We ran PBE on PbTiO₃ [Amm2, No. 38] and found that its mean atomic volume is 13.0 Å3/atom. Experiment gives PbTiO3 (P4mm) a volume of 12.67 Å³/atom (158 K, diffraction).

We ran r2SCAN on marcasite-type RuAs₂ [Pnnm, No. 58] (+3% isotropic strain within the (001) plane) (remark: without LO-TO splitting) and found that its maximum zone-center phonon frequency (no LO-TO splitting) is 276 cm-1.

We ran LDA on P₂SiWO₈ [Pm, No. 6] and found that its directional harmonic mean hole mass ⟨1/mh*⟩⁻¹ is 1.176 m_e.

When Ruddlesden–Popper Sr₃Ru₂O₇ [I4/mmm, No. 139] (-1.5% isotropic strain within the (100) plane) is calculated with PBE, the net magnetization is 0.32 Bohr magnetons per atom.

We ran PET-OMat-S+D3(BJ) (machine-learned potential) on Al2NP [R3m] (-1.5% uniaxial strain along [0001]) and found that its ΔE vs. the undeformed cell is 2.353 meV/atom and its uniaxial stress (tension positive) is -3.424 GPa.

We ran SCAN on HfTiO4 [P21] (+1% uniaxial strain along [100]) (remark: doubtful) and found that its me* is 2.83 m_e.

We ran r2SCAN on ordered NbW₀.₅Mo₀.₅S₄ [Pmm2, No. 25] (lattice fixed to that of Nb₂WMoSe₈) (remark: doubtful: the average over energy may be far from the value at the Fermi level itself, and can even change the other way) and found that its density of electronic states g(E) within roughly 0.4 eV on either side of the Fermi level is 0.388 states/eV per atom.

When ordered Sn₀.₂₅Si₀.₇₅ [Pmma, No. 51] (ε_[010] = +3%, uniaxial) is calculated with PBE (remark: doubtful), the ΔE vs. the undeformed cell is 5.906 meV/atom.

We ran PBEsol on TiW [P2₁/m, No. 11] (ε_biax = +1.5% in the (001) plane, all other strains zero) (remark: without LO-TO splitting) and found that its maximum zone-center phonon frequency (no LO-TO splitting) is 254 cm-1.

We ran LDA on ReGa3 [P42/mnm] (remark: doubtful: it includes the strain energy of another functional's geometry) and found that its formation energy per atom is -0.07 eV per atom.

We ran PBEsol on CrNbS₂O₁₀ [P4, No. 75] (remark: doubtful) and found that its density of electronic states g(E) within roughly 0.4 eV on either side of the Fermi level is 0.271 states/eV per atom and its spin polarisation of the electronic states near the Fermi level is 47.51 %.

When CaB6 [Pm-3m] (-2.25% uniaxial strain along [001]) is calculated with LDA, the mean atomic volume is 9.6 Å3/atom. Experimentally, unstrained CaB6 (Pm-3m) has a volume of 10.17 Å³/atom (diffraction).

We ran PBE on MnCoOS [Cm, No. 8] and found that its mean atomic volume is 13.7 Å3/atom.

When MgZrH₆ [R-3m, No. 166] is calculated with WC, the calculated band gap is 0.00 eV.

When SnGa₄Se₇ [Pc, No. 7] (ε_[001] = -0.5%, uniaxial) is calculated with PBEsol, the ΔE vs. the undeformed cell is 0.132 meV/atom and the uniaxial stress (tension positive) is -0.236 GPa.

When ordered Ta₀.₅Nb₀.₅As₀.₅P₀.₅ [Imm2, No. 44] (-2.4% isotropic strain within the (100) plane) is calculated with PBEsol (remark: doubtful: the k-mesh, or the interpolation on it, may be too coarse), the density of electronic states g(E) within roughly 0.2 eV on either side of the Fermi level is 0.138 states/eV per atom.